crystal  symmetry  system  experimental value  functional  remark  result
CaAlSiH  P3m1  -  -  HSE06@PBE  -  calculated band gap 0.8 eV
KLiTe  P4/nmm  at a pressure of 4 GPa  -  LDA  doubtful  average electron effective mass 0.24 m₀
CaAl2Si2-type BaMg₂As₂  P-3m1  -  -  PBE+D3(BJ)  -  volume per atom 26 Å3/atom
Cu₂RhPt  I4/mmm  constrained to the Ru₂RhPt lattice  -  r²SCAN  -  ab-plane ρ × λ 6.098 10⁻¹⁶ Ω m²; c-axis resistivity–mean free path product 8.851 10⁻¹⁶ Ω m²
KNa₂Sb  Fm-3m  at a pressure of 3 GPa  KNa2Sb (Fm-3m) at ambient pressure: band gap 1.0 eV  LDA  -  calculated band gap 1.4 eV
TiWCuNi  F-43m  -  -  PET-OMat-S (machine-learned potential)  -  ΔHf 0.2 eV/atom
Hf4CN3  Pm-3m  -  -  GGA-PBEsol  -  density of states within about 0.2 eV of the Fermi energy 0.257 states/eV per atom
Ni₂AgGe  Fm-3m  -  -  r²SCAN  -  calculated band gap 0.0 eV
Li₂PdAl  F-43m  -  -  PET-OMAD-S (machine-learned potential)  -  longitudinal wave speed cL in a polycrystal 5.000 km s⁻¹; transverse acoustic velocity vT in polycrystalline form 2.616 km s⁻¹; Debye temperature from elastic wave velocities 363.9 K
Ag₃Rh  P-6m2  constrained to the Ru₃Rh lattice  -  PET-OMat-S (machine-learned potential)  without LO-TO splitting  top zone-centre optical mode 310 cm^-1
ZrIn₃N₄  Pm-3m  -  -  GGA-PBEsol  -  incompressibility 183 GPa
VNb₂CN₂  P-6m2  -  -  GGA-PBEsol  -  density of states within about 0.2 eV of the Fermi energy 0.415 states/eV per atom; GH 195.2 GPa; Hill Young's modulus EH 486.0 GPa; second-order elastic constant C11 554.2 GPa; second-order elastic constant C12 208.4 GPa; second-order elastic constant C13 130.0 GPa
cubic ZrN  -  at a pressure of 2.5 GPa  ZrN (Fm-3m) at ambient pressure: volume 11.99 Å³/atom (diffraction)  RPBE  -  volume per atom 12 Å3/atom
fcc Ca  Fm-3m  at a pressure of 6 GPa  Ca (Fm-3m) at ambient pressure: bulk modulus 18.4 GPa (quoted experiment)  GGA-PBEsol  -  incompressibility 35 GPa
cubic GaAs  -  +2.4% uniaxial deformation along [110]  unstrained GaAs (F-43m): thermal conductivity 0.46 W/(cm K) (high resistivity)  GGA-PBEsol  -  minimum optical phonon frequency ω_min at the Γ point (imaginary modes negative) 259.5 cm^-1; lattice thermal conductivity at room temperature, averaged over x, y and z 34.81 W/(m K); mean phonon thermal conductivity κph at room temperature, excluding phonon-isotope scattering 35.51 W/(m K)
hcp Re  P6₃/mmc  ε_biax = -1.2% in the (0001) plane  -  GGA-PBEsol  -  density of states within about 0.2 eV of the Fermi energy 0.743 states/eV per atom; Fermi-surface average of vF 5.587 10⁵ m/s; direction-averaged ωp 8.000 eV; basal-plane Drude plasma energy ħω_p 7.357 eV; Drude ħω_p (c-axis component) 9.151 eV; ρ × λ (directional average) 5.709 10⁻¹⁶ Ω m²